DFT results

1. SnBiSbTe$_4$, 2D sheet, two layers, parallel, Te over Te: WC (remark: doubtful) electron affinity 4.42 eV
2. tetragonal NiAgCu$_2$ (space group P4/mmm): r2SCAN (remark: doubtful) density of states within about 0.4 eV of the Fermi energy 0.535 states/eV per atom
3. NbSSe, 2D sheet, two layers, parallel, Se over S: rSCAN (remark: doubtful) vacuum work function 6.06 eV
4. rock-salt AgCl (space group Fm-3m): BLYP atomic volume 23.8 Å^3/atom [measured: volume 21.33 Å³/atom (diffraction)]
5. orthorhombic AgPt (space group Pmmn), 4 + 4 superlattice: PBE calculated density 15.22 g/cc, mean NN distance 2.818 Å, a-axis length 2.834 Å, b lattice parameter 3.987 Å, unit cell dimension c 11.70 Å, average distance from Ag to its 12 nearest neighbors 2.884 Å
6. WSeTe, sheet, two layers, turned 180°, Te over Se: CHGNet 0.3.0+D3(BJ) (machine-learned potential) binding energy per unit area between the two layers 0.420 J m⁻²
7. monoclinic NiPdSi$_2$ (space group P2$_1$/m): MACE-MPA-0 (machine-learned potential) K$_0$ 159 GPa
8. ZrTiN (space group Pmn21): vdW-DF-cx formation enthalpy -1.55 eV per atom
9. WN (space group P63/mmc): PW91 atomic volume 10.2 Å^3/atom [measured: WN (P-6m2): volume 10.23 Å³/atom (diffraction)]
10. hexagonal Al$_2$B$_2$N$_2$AsP (space group P$\bar{6}$m2), 1 + 1 superlattice: LDA (remark: doubtful: it includes the strain energy of another functional's geometry) formation enthalpy -0.44 eV per atom
11. WS$_2$, 2D sheet, two layers, turned 180°, S over W: PBE+D3(BJ) electron affinity 3.88 eV
12. cubic CrN: PBE (remark: not the ground state) net magnetic moment μ 1.05 Bohr magnetons per atom